First-principles data

[HISS] MnFe2F8 (I-42m) (remark: not the ground state): calculated band-gap energy = 3.97 eV
[HSE06] AuRh2La2 (P2/m): calculated band-gap energy = 0.00 eV
[PBEsol+DMFT] Mn3Ga2Al (Cmmm), (100) surface, 5.7 Å film: calculated band-gap energy = 0.00 eV
[HSE06] WV2TiSi2 (Pm): calculated band-gap energy = 0.00 eV
[HSE06] AgSr4 (I4/m), (101) facet, 11.2-Å-thick slab: calculated band-gap energy = 0.00 eV
[DD-r²SCANH] TaCd2N3 (C2/m): calculated band-gap energy = 2.17 eV
[HSEsol] Bi4S3Se3 (Pmc21): calculated band-gap energy = 1.54 eV
[LMBJ] ZnMg3S3Te (Pmm2): calculated band-gap energy = 2.63 eV
[PBEsol] PbHgEu (P63mc), (10-10) facet, 17.2-Å-thick slab: calculated band-gap energy = 0.00 eV
[HSE06] Cu5Au4Pt (P4/mmm): calculated band-gap energy = 0.00 eV
[HSE06] CrLaAs2, film, in (11-20) orientation,, ≈8-Å-thick layer, indices in the ordered crystal's lattice basis: calculated band-gap energy = 0.00 eV
[HSE06] RuCoNi2 (R-3m), (10-10) surface, 5.9 Å film: calculated band-gap energy = 0.00 eV
[HISS] AuPdBa4 (C2/c), (001) facet, 12.7-Å-thick slab: calculated band-gap energy = 0.00 eV
[HISS] InAgCa2 (Fm-3m), (110) facet, 10.5-Å-thick slab: calculated band-gap energy = 0.00 eV
[PBEsol] SnWV (I4/mmm), (101) facet, 9.4-Å-thick slab: calculated band-gap energy = 0.00 eV
[HSE06] Ga2BaSi2 (Cmcm): calculated band-gap energy = 0.00 eV
[HSE06] SrPS4 (P-1), (001) facet, 14.9-Å-thick slab: calculated band-gap energy = 3.64 eV
[HISS] PtKCsTe2 (Imm2): calculated band-gap energy = 1.96 eV
[r2SCAN] Al5PtCo4 (P4/mmm), (110) facet, 4.0-Å-thick slab: calculated band-gap energy = 0.00 eV
[HSE06] PdBaSbO6 (P312), (11-20) facet, 5.3-Å-thick slab: calculated band-gap energy = 0.00 eV
[HSEsol] InAlS2 (C2), (100) surface, 20.0 Å film: calculated band-gap energy = 1.60 eV
[HSE06] Pt4RhTa5 (P4/mmm), (110) facet, 7.9-Å-thick slab: calculated band-gap energy = 0.00 eV
[HSE06] Sn2Ag8Mg (C2/m), (110) facet, 3.9-Å-thick slab: calculated band-gap energy = 0.00 eV
[HSE06+D3] Sb2SeTe2 (C2/m), 2D sheet, 2 monolayers: calculated band-gap energy = 0.75 eV; vs experiment: bulk Sb2SeTe2 (alloy, R-3m): band gap = 0.38 eV (4.2 K, infrared transmission)